- zinc-blende AlAs (F-43m), -1% biaxial strain in the (001) plane: r²SCAN atomic volume 22.6 Å3/atom [experimental value: unstrained AlAs (F-43m): volume 22.67 Å³/atom (diffraction)]